Formula  Symmetry  System  Functional  Volume [Å³ per atom]  measured
cubic perovskite barium titanate  -  at 4.5 GPa  PBE  12.7  BaTiO3 (Pm-3m) at ambient pressure: volume 13.61 Å³/atom (diffraction)
ordered Hf0.8Zr0.2N  Immm  -  PET-OMAD-S (machine-learned potential)  11.4  -